First-principles data

Experiment gives Bi2S3 (Pnma) a band gap of 1.3 eV (298 K).
Q: What does HSE06+D3(BJ) give for bismuthinite (Bi2S3)?
A: The calculated band gap is 2.04 eV.

Task: estimate the WC result for ordered Mg0.5Cd0.5Te in Amm2 (+3% strain applied along the [010] axis).
Answer: calculated band gap 1.18 eV

Q: What does TPSS give for 9R perovskite BaO3Si?
A: The calculated band gap is 3.82 eV.

In experiments on unstrained Pd (Fm-3m), the band gap is 0 eV (a metal, no gap).
Q: What does LAK give for Pd (biaxially strained by +0.75% in the (111) plane)?
A: The calculated band gap is 0.00 eV.

Q: What does OFR2 give for Au4Ba3In2 in C2/m (-0.8% strain applied along the [010] axis)?
A: The calculated band gap is 0.00 eV.

Task: estimate the OFR2 result for FeGa2Ti2 in P4/mbm (biaxially strained by -3% in the (001) plane).
Answer: calculated band gap 0.00 eV

Measurements on SnO2 (Pbcn) find a band gap of 3.74 eV (film, optical transmission).
Task: estimate the DFT-LDA result for alpha-PbO2-type SnO2 in Pbcn.
Answer: calculated band gap 1.30 eV

In the lab, unstrained ScSi (Cmcm) shows a band gap of 0 eV (metallic, no gap).
Task: estimate the vdW-DF3-opt1 result for CrB-type ScSi in Cmcm (+3% biaxial strain in the (100) plane, other dimensions held).
Answer: calculated band gap 0.00 eV

As measured, In0.8Ga0.2N (alloy, P63mc) has a band gap of 0.98 eV (film, 10 K, photoluminescence).
Task: estimate the HSE06 hybrid DFT result for ordered In0.8Ga0.2N in R-3m.
Answer: calculated band gap 1.23 eV

Q: What does evGW0@r2SCAN give for GeSi5 in C222 ((001) in-plane biaxial strain of +3%, no out-of-plane cell relaxation)?
A: The calculated band gap is 0.89 eV.

Task: estimate the HSE06 hybrid DFT result for Au2BaMg2 in I4/mmm.
Answer: calculated band gap 0.00 eV

Q: What does GW (G₀W₀@r2SCAN) give for SnSb2Te4 in R-3m (+1.5% uniaxial strain along [1-100]) (remark: doubtful)?
A: The calculated band gap is 0.38 eV.

Task: estimate the DD-PBE0 result for AlCo2SbTa2 in I-42d.
Answer: calculated band gap 1.10 eV

Q: What does HSE06 hybrid DFT give for NbPS2Sr in P4/mmm?
A: The calculated band gap is 0.00 eV.

Task: estimate the WC result for Cs2ZrBr5Cl in I4mm.
Answer: calculated band gap 2.79 eV

Q: What does LAK give for MgTe7Zn6 in R3m (biaxially strained by +2.25% in the (11-20) plane)?
A: The calculated band gap is 1.77 eV.